When ZrSiO<sub>4</sub> (zirconium orthosilicate) (F-43m) (-1.5% biaxial strain in the (110) plane) is calculated with SevenNet-0 (machine-learned potential), the average volume per atom is 24 Å3/atom. Experiment gives unstrained ZrSiO4 (I41/amd) a volume of 10.94 Å³/atom (diffraction). We ran MACE-MPA-0 (machine-learned potential) on YGa<sub>3</sub>O<sub>6</sub> (R3) (-2% biaxial strain in the (0001) plane) and found that its average volume per atom is 11 Å3/atom. We ran revPBE on fluorite-type PtSn<sub>2</sub> (Fm-3m) and found that its average volume per atom is 24 Å3/atom. In experiments on it, the volume is 22.25 Å³/atom (diffraction). We ran SevenNet-l3i5 (machine-learned potential) on SnGeTe2 (R-3m) and found that its average volume per atom is 30 Å3/atom. When AlB<sub>5</sub>N<sub>5</sub>P (P3m1) is calculated with r²SCAN+D3(BJ), the average volume per atom is 10 Å3/atom. We ran r2SCAN on PbAl<sub>2</sub>HfO<sub>6</sub> (P4/mmm) and found that its average volume per atom is 10 Å3/atom. We ran PW91 on wurtzite aluminum antimonide (P6<sub>3</sub>mc) and found that its average volume per atom is 30 Å3/atom. In experiments on AlSb (F-43m), the volume is 28.86 Å³/atom (diffraction). When MgZn3S2Se2 (P3m1) (-1.5% uniaxial strain along [0001]) is calculated with PBE, the average volume per atom is 22 Å3/atom. When rock-salt tin monoselenide (Fm-3m) (+1.2% biaxial strain in the (110) plane) is calculated with PET-OMat-S (machine-learned potential), the average volume per atom is 28 Å3/atom. As measured, unstrained SnSe (Fm-3m) has a volume of 27.27 Å³/atom (diffraction). When TiTa<sub>2</sub> (Fd-3m) is calculated with r2SCAN (remark: doubtful), the average volume per atom is 19 Å3/atom. When WMoSe<sub>2</sub>Te<sub>2</sub> (P3m1) is calculated with PBE+D3(BJ), the average volume per atom is 22 Å3/atom. We ran PET-OMat-S (machine-learned potential) on hexagonal zinc sulphide (-2.4% biaxial strain in the (11-20) plane) and found that its average volume per atom is 20 Å3/atom. As measured, unstrained ZnS (P63mc) has a volume of 19.81 Å³/atom (diffraction). When corundum-type titanium sesquioxide (R-3c) is calculated with PET-OMat-S (machine-learned potential), the average volume per atom is 11 Å3/atom. Experiment gives Ti2O3 (R-3c) a volume of 10.44 Å³/atom (diffraction). When ScCuOTe (Pmm2) is calculated with SevenNet-l3i5 (machine-learned potential), the average volume per atom is 19 Å3/atom. We ran MACE-MPA-0 (machine-learned potential) on Hf<sub>2</sub>Zr<sub>2</sub>SnO<sub>10</sub> (R-3m) and found that its average volume per atom is 11 Å3/atom. When CuSbF<sub>2</sub>Br<sub>2</sub> (P4mm) is calculated with LDA, the average volume per atom is 19 Å3/atom. When Hf2VSiO8 (P-4m2) (at 1.5 GPa) is calculated with PBE, the average volume per atom is 10 Å3/atom. We ran PET-OMat-S (machine-learned potential) on AuAgZn<sub>6</sub> (R-3m) and found that its average volume per atom is 16 Å3/atom. When TmAgGe (P-62m) is calculated with MACE-MPA-0 (machine-learned potential), the average volume per atom is 20 Å3/atom. When Sr<sub>2</sub>TiSnO<sub>6</sub> (I4/m) is calculated with PET-MAD-S 1.6 (machine-learned potential), the average volume per atom is 13 Å3/atom. When Sr<sub>2</sub>Cr<sub>3</sub>MnO<sub>8</sub> (P2<sub>1</sub>) is calculated with PBE+U, the average volume per atom is 14 Å3/atom. When HfSn<sub>2</sub>SiO<sub>8</sub> (Cmm2) (-0.75% uniaxial strain along [010]) is calculated with PBEsol, the average volume per atom is 11 Å3/atom. When In4PAsSb2 (Cm) is calculated with MACE-MPA-0 (machine-learned potential), the average volume per atom is 32 Å3/atom. When AuCu3-type LuGa<sub>3</sub> (+1.5% uniaxial strain along [111]) is calculated with BLYP, the average volume per atom is 20 Å3/atom. Experiment gives unstrained LuGa3 (Pm-3m) a volume of 18.11 Å³/atom (diffraction). We ran EAM (force field) on AgCu2Al3 (P2/m) (remark: doubtful: it relaxed to a cell whose proportions differ from the given one's by over 8%) and found that its average volume per atom is 15 Å3/atom. When Sr<sub>2</sub>Hg<sub>4</sub>TlIn (R-3m) (-2.4% uniaxial strain along [0001]) is calculated with MACE-MPA-0 (machine-learned potential), the average volume per atom is 28 Å3/atom. We ran r2SCAN on Li<sub>5</sub>NCl<sub>2</sub> (R-3m) (-1.5% uniaxial strain along [1-100]) and found that its average volume per atom is 13 Å3/atom. When AgCrTe<sub>2</sub> (R3m) is calculated with PBE, the average volume per atom is 26 Å3/atom. We ran LDA on Cd<sub>3</sub>Zn<sub>3</sub>STe<sub>5</sub> (Cm) (-1.5% biaxial strain in the (001) plane) and found that its average volume per atom is 28 Å3/atom. We ran PET-OMat-S+D3(BJ) (machine-learned potential) on In<sub>4</sub>BP<sub>3</sub>Sb<sub>2</sub> (Cm) and found that its average volume per atom is 25 Å3/atom. When Li<sub>2</sub>TaNbO<sub>6</sub> (R3) (+3% uniaxial strain along [1-100]) is calculated with PET-OMAD-S+D3(BJ) (machine-learned potential), the average volume per atom is 10 Å3/atom. We ran PBEsol on tetragonal CaTiO3 (I4/mcm) and found that its average volume per atom is 11 Å3/atom. As measured, it has a volume of 11.76 Å³/atom (298 K, diffraction).